Calculated properties

[HSE] trigonal CsNaTl₂Be₂F₈ (space group No. 156): average volume per atom = 16.6 A^3/atom
[r²SCAN] cubic NaAc₂ReO₆ (space group No. 225): average volume per atom = 13.5 A^3/atom
[r2SCAN+rVV10] PdCl2 (space group C2/m): average volume per atom = 22.8 A^3/atom; vs expt.: PdCl2 (Pnnm): volume 23.33 Å³/atom (diffraction)
[r2SCAN+U+rVV10] Cr2O3F (space group Cc): average volume per atom = 9.9 A^3/atom